DFT results

r2SCAN gives Al6C3N2 (space group R-3m) a length of lattice vector a of 3.256 Å, a cell length c of 40.25 Å, a crystal density of 3.045 g/cc and a mean distance to the closest neighbouring atom of 1.898 Å. When it is measured, a = 3.248, c = 40.03 Å (15R) and the density is 3.04 g/cm³.
r2SCAN predicts that AlCoF6 (space group R-3) has a spin polarisation in the vicinity of the Fermi level of -100 % and a max. atomic spin moment ms of 3.260 μ_B.
PBEsol predicts that GaSc4N5 (space group R-3m) (remark: doubtful: the gap is so narrow that the bands may be inverted) has a hole conductivity effective mass (directional harmonic mean) of 0.620 m_e.
PBEsol predicts that magnetite (ferrosoferric oxide) has a calculated Eg of 0.00 eV.
SevenNet-0 (machine-learned potential) gives Au2SiTe3 (space group Cm) a shear modulus (VRH average) of 5.82 GPa, an E_Hill of 16.57 GPa, a νH of 0.423, a longitudinal sound velocity vl (polycrystalline) of 2.432 km s⁻¹, a shear sound speed (polycrystalline) of 0.888 km s⁻¹ and an elastic Debye temperature θD of 96.45 K.
HSE06 gives GaAlPSb (space group P3m1) a calculated Eg of 0.00 eV.
r²SCAN+rVV10 gives YCuO3 (space group R-3c) a calculated Eg of 0.00 eV.
r²SCAN+rVV10 predicts that Nb5Mo3 (space group P4/mmm) (-2.4% [001] uniaxial strain) has a DOS within ~0.2 eV of EF of 0.799 states/eV per atom.
HSE06 gives beta-tin(II) selenide (space group Cmcm) (biaxial ε∥ = +1.5%, (001) plane) a calculated minimum vertical band gap of 0.738 eV and a hole conductivity effective mass (directional harmonic mean) of 0.110 m_e. When unstrained SnSe (orthorhombic layered, Pnma) is measured, the smallest direct gap is 1.06 eV (single crystal, 300 K, spectroscopic ellipsometry). When unstrained SnSe (orthorhombic, Pnma) is measured, the hole mass is 0.15 m_e (density-of-states).
PET-MAD-S 1.6 (machine-learned potential) predicts that Pb3SnSe3Te (space group Amm2) has a lowest zone-center optical phonon frequency (negative if imaginary) of -60.20 1/cm.
PBEsol gives CuInSn6 (space group R-3) an average volume per atom of 25.3 Å3/atom.
r2SCAN gives Rb3TaSeTe3 (space group Cm) (ordered, space group Cm, 47% unlike pairs) an enthalpy of formation of -1.07 eV per atom.
PBEsol gives MnZnGa4O8 (space group F-43m) (biaxial ε∥ = -1%, (111) plane) a max. atomic spin moment ms of 4.348 μ_B, a strain-induced change in total energy of 2.457 meV per atom and a mean in-plane stress σ∥ (positive = tensile) of -3.481 GPa.
SevenNet-l3i5 (machine-learned potential) gives Ru2NiPdSi2 (space group P4/mmm) an enthalpy of formation of -0.38 eV per atom.
PBEsol gives Cd3Mg3S4Se2 (space group C2/m) (remark: doubtful) a hole conductivity effective mass (directional harmonic mean) of 0.611 m_e.
rev-vdW-DF2 gives AlGaPbBr6 (space group R3) (+0.5% [11-20] uniaxial strain) an average volume per atom of 33.5 Å3/atom.